Calculated properties

Compound; Space group; System; expt.; Method; Result
orthorhombic FeMnTl₃S₄; Cmm2; -; -; DFT (r2SCAN); "maximum local magnetic moment 3.75 μB; Js 0.00 T"
tetragonal Ru₂PrP₂; I4/mmm; -; -; DFT (r2SCAN); compression modulus 122 GPa
KAu3Tl2As2; R-3m; -; -; r²SCAN+rVV10; "rigidity modulus 6 GPa; Young modulus 17 GPa"
orthorhombic AlOBr (aluminum oxide bromide); Pca2₁; -; -; rev-vdW-DF2; net magnetic moment μ 0.00 Bohr magnetons per atom
tetragonal TiZrBa₂O₆; P4mm; -; -; hybrid DFT (HSE06); "calculated Eg^dir 4.02 eV; density 6.12 g cm⁻³; formation energy with respect to competing phases -1 meV per atom"
RbCuCrS3; Cmcm; -; -; DFT (r2SCAN); "maximum local magnetic moment 2.72 μB; Js 0.20 T; absolute DOS spin polarization at EF 78 %; lowest energy among non-FM spin configurations, referenced to FM 2 meV per magnetic atom"
Rb2ZrO3; Cmcm; -; -; r²SCAN+rVV10; "density 4.47 g cm⁻³; formation energy with respect to competing phases -45 meV per atom; cohesive energy 5.41 eV/atom"
monoclinic CuYS₂; P2₁/c; -; CuYS2 (Pnma): volume = 21.06 Å³/atom (diffraction); DFT (PBE); volume per atom 18.8 Å3/atom
tetragonal ZnNa₂; I4/mmm; -; -; DFT (r2SCAN); ΔEf 0.12 eV/atom
tetragonal Co₂La₂O₅; I4̄2m; -; -; DFT (r2SCAN); "density 6.35 g cm⁻³; formation energy with respect to competing phases 148 meV per atom; cohesive energy 5.93 eV/atom"
orthorhombic Ni₂BaP₄; Immm; -; -; DFT (r2SCAN); ΔEf -0.76 eV/atom
La2CrVO6; P21/c; -; -; DFT (r2SCAN); calculated Eg^dir 0.69 eV
triclinic FeNaS₂; P1; -; FeNaS2 (I222): volume = 22.84 Å³/atom (diffraction); r²SCAN+rVV10; volume per atom 22.2 Å3/atom
cubic Cu₃Lu₃Sb₄; I4̄3d; -; -; r²SCAN+rVV10; ΔEf -0.73 eV/atom
K2Si4S9; P1; compare: mixture; -; DFT (LDA); "V0 (LDA) 21.54 Å3/atom; energy of formation ΔEf (DFT-LDA) -0.851 eV/atom"
trigonal Mo₃Mg₂O₈; P3m1; -; -; DFT (r2SCAN); net magnetic moment μ 0.00 Bohr magnetons per atom